Simulation summary

Calculations on Nb4N3 (R-3m) with r²SCAN yield a volume of 12.0 Å³ per atom.
With r²SCAN, we obtain for MnSn₂ (I4/mcm) (+1.2% biaxial strain in the (110) plane) a density of states within about 0.2 eV of the Fermi level of 0.594 states/eV per atom, a spin polarisation near the Fermi level of -34.07 %, a largest spin moment on one atom of 3.723 μB, an energy relative to the unstrained cell of 1.838 meV/atom and a mean in-plane stress, positive in tension of 1.228 GPa. When unstrained MnSn2 (I4/mcm) is measured, the ordered moment is 2.33 μB (for Mn).
Calculations on FeCo3Ge (Cmcm) (at 6 GPa) with HSE06 yield a theoretical band gap of 0.00 eV.
Calculations on AgNCO (R3m) with PET-MAD-S 1.6 (machine-learned potential) (remark: without LO-TO splitting) yield a top optical phonon of 2192 cm⁻¹.
With r²SCAN, we obtain for WC-type ZrTe (+1.5% uniaxial strain along [1-100]) (remark: doubtful: the average over energy may be far from the value at the Fermi level itself, and can even change the other way) a density of states within about 0.2 eV of the Fermi level of 0.146 states/eV per atom.
Calculations on CoPtBr6 (C2/m) (spins alternating (001) planes) with r2SCAN+rVV10 yield a density of 5.433 g/cm³ and a mean distance to the nearest neighbour of 2.493 Å.
With SevenNet-0 (machine-learned potential), we obtain for SO₂ (Aea2) (remark: doubtful: it includes the strain energy of another functional's geometry) an energy of formation of -1.09 eV per atom.
With HSE06, we obtain for FeAl₆Ge₂ (P6̄2m) an energy of formation of 0.02 eV per atom.
With SevenNet-0 (machine-learned potential), we obtain for Cu₂CdSiSe₄ (I4̄2m) an elastic constant C44 of 21.54 GPa, a Poisson's ratio (Hill average) of 0.374, a longitudinal speed of sound in a polycrystal of 3.896 km/s, a transverse speed of sound in a polycrystal of 1.748 km/s and an elastic Debye temperature of 206.2 K.
With vdW-DF2, we obtain for FrAg₃S₂ (P3̄m1) (remark: doubtful: it relaxed to a cell whose proportions differ from the given one's by over 8%) a bulk modulus of 11 GPa.
Calculations on CrIr₂Ni₉ (P4/mmm) with PBEsol yield a lowest optical phonon at the zone centre (negative if imaginary) of 93.17 cm⁻¹.
With TM, we obtain for Hf₃Ta₅N₈ (Amm2) a density of states within about 0.4 eV of the Fermi level of 0.326 states/eV per atom.
With r²SCAN, we obtain for ordered WSi₁.₅Ge₀.₅ (Amm2) (-1.2% uniaxial strain along [100]) a longest distance from Ge to its first shell of neighbours of 2.654 Å and a mean transverse strain of 0.167 %.
Calculations on Hg₂Cd₅S₇ (I4̄m2) with r²SCAN yield a volume of 25.6 Å³ per atom.
With PBEsol, we obtain for Ni₃Au (I4/mmm) (on the lattice of Ni3Cu) a density of states within about 0.2 eV of the Fermi level of 1.521 states/eV per atom, a spin polarisation near the Fermi level of -72.82 % and a largest spin moment on one atom of 0.474 μB.
Calculations on LaPtGa3 (I4mm) with PBEsol yield a density of states within about 0.2 eV of the Fermi level of 0.459 states/eV per atom.
With PET-MAD-S 1.6 (machine-learned potential), we obtain for Nb₂V₂Pt (Pm) (Pm order with 55% unlike pairs) a volume of 15.6 Å³ per atom.
Calculations on B-Ta₂O₅ (+1.5% biaxial strain in the (001) plane) with TM yield a theoretical smallest direct gap of 3.297 eV. Experimentally, unstrained Ta2O5 (Amm2) has a band gap of 4.0 eV (powder, diffuse reflectance).
Calculations on PdCrSe4 (P2/m) with vdW-DF-cx yield a volume of 20.0 Å³ per atom.
Calculations on In₃Ga₄BN₈ (P3m1) with HSE06 yield a theoretical smallest direct gap of 1.398 eV.
Calculations on Hf₂ZrTaO₈ (Pmm2) with PBEsol yield a density of 5.184 g/cm³, a mean distance to the nearest neighbour of 1.960 Å, a lattice constant a of 3.989 Å, a lattice constant b of 6.332 Å, a lattice constant c of 9.602 Å and a mean distance from the Ta site to its 5 nearest neighbours of 1.973 Å.
Calculations on Ag₃CuSn₂ (Amm2) with PBEsol yield a density of states within about 0.2 eV of the Fermi level of 0.289 states/eV per atom.
Calculations on Pb6SnO8 (Fm-3m) with N12 yield a volume of 17.9 Å³ per atom.
Calculations on C₅H₁₂Cl₂N₄OZn (P1̄) (at 3 GPa) with LDA yield a hole mass (harmonic mean over directions) of 3.141 m_e.